First-principles data

orthorhombic AgCuS (Cmcm, no. 63), -3.6% biaxial strain in the (010) plane, other dimensions held
functional: HSE
remark: doubtful: the step to a band edge, which was taken from another method's bands, may not hold here
calculated VBM–CBM gap: 0.76 eV
experiment: unstrained AgCuS (room-temperature orthorhombic (beta), Cmc21): band gap = 0.9 eV (optical diffuse reflectance)

cubic CeLaRu4 (F-43m, no. 216)
functional: GGA-PBEsol
remark: doubtful
electronic density of states near the Fermi level (within about 0.2 eV): 0.987 states/eV per atom

monoclinic ordered WS0.75Se1.25 (Cm, no. 8), +1.5% biaxial strain in the (100) plane, other dimensions held
functional: PBE+D3(BJ)
mean distance to the closest neighbouring atom: 2.472 angstrom
shortest Se–neighbor distance in the first coordination shell: 2.538 angstrom
distance from selenium to the furthest atom in its first coordination sphere: 2.546 angstrom

orthorhombic FeSb2 (Pnnm, no. 58)
functional: DFT-LDA
net spin moment: 0.30 μB/atom

monoclinic ordered Sn0.5Si0.5O2 (P2_1, no. 4), at 2.5 GPa
functional: rigid-ion Morse (force field)
remark: doubtful: it relaxed to a cell whose proportions differ from the given one's by over 8%
volume per atom: 11.4 Å^3/atom

orthorhombic Lu2CoRu5B4 (Cmmm, no. 65), +2% biaxial strain in the (010) plane
functional: AM05
electronic density of states near the Fermi level (within about 0.4 eV): 0.686 states/eV per atom
energy difference ΔE with respect to the unstrained lattice: 12.11 meV atom⁻¹
average in-plane stress (σ_xx + σ_yy)/2 (tensile > 0): 7.219 GPa

Mg2Cd3SeTe4 (Cm)
functional: GGA-PBE
volume per atom: 34.0 Å^3/atom

trigonal ordered Sn3.5Ge1.5Pb (P3m1, no. 156)
functional: MACE-MPA-0 (machine-learned potential)
B_0: 34 GPa

hexagonal ordered Ta0.2Nb0.8C (P-6m2, no. 187)
functional: GGA-PBEsol
volume per atom: 11.3 Å^3/atom

trigonal Sn4C9Si3 (P3m1, no. 156), +1.6% biaxial strain in the (0001) plane
functional: rVV10
volume per atom: 13.7 Å^3/atom

tetragonal Pt2Ag2AlAs (P4mm, no. 99), -0.5% biaxial strain in the (100) plane
functional: GGA-PBEsol
lattice constant c: 6.343 angstrom
ρ_calc: 11.64 g/cm³
mean distance to the closest neighbouring atom: 2.545 angstrom
shortest Pt–neighbor distance in the first coordination shell: 2.526 angstrom
distance from platinum to the furthest atom in its first coordination sphere: 3.030 angstrom
lattice strain perpendicular to the (100) planes: 0.812 %

rhombohedral PbBi2TiO6 (R3, no. 146)
functional: GGA-PBEsol
CBM effective mass: 0.92 m0

CdZn2S3 (P3m1)
functional: MACE-MPA-0 (machine-learned potential)
E_form: -0.73 eV atom⁻¹

Sb2Te3, two-dimensional structure
functional: HSE
electron affinity: 4.34 eV

SnGeSi2O8 (Pm)
functional: GGA-PBEsol
volume per atom: 9.3 Å^3/atom

monoclinic Li2TaNbO6 (C2, no. 5)
functional: SevenNet-l3i5+D3(BJ) (machine-learned potential)
volume per atom: 11.9 Å^3/atom

TaW3S8 (Cm), +1% biaxial strain in the (100) plane
functional: PBE+D3(BJ)
volume per atom: 17.8 Å^3/atom

rhombohedral BaAl2ZrO6 (R32, no. 155)
functional: rigid-ion Morse (force field)
volume per atom: 10.9 Å^3/atom

hexagonal Ba2H3NO6 (P-62m, no. 189), +3.6% biaxial strain in the (0001) plane
functional: HSE06@PBE
calculated E_g (direct): 4.802 eV

wurtzite AlSb (P63mc), +1% biaxial strain in the (11-20) plane
functional: GLLB-SC
directionally averaged hole effective mass (harmonic mean): 0.252 m0
experiment: unstrained AlSb (zincblende, F-43m): hole mass = 0.4 m_e (300 K)

HfSeTe, two-dimensional structure, +3% biaxial strain in its plane
functional: GGA-PBE
remark: without LO-TO splitting
highest-frequency Γ mode without LO–TO splitting: 190 cm^-1

orthorhombic ZrMoH (Amm2, no. 38)
functional: revPBE
E_form: -0.04 eV atom⁻¹

trigonal ordered Ga0.5Al0.5P (P3m1, no. 156)
functional: GFN1-xTB (tight binding)
B_0: 69 GPa

rhombohedral Sn6SiC3 (R3m, no. 160)
functional: rev-vdW-DF2
ρ_calc: 6.229 g/cm³
mean distance to the closest neighbouring atom: 2.249 angstrom
a-axis length: 3.358 angstrom
lattice constant c: 63.57 angstrom
average first-shell bond length around the Sn site: 2.316 angstrom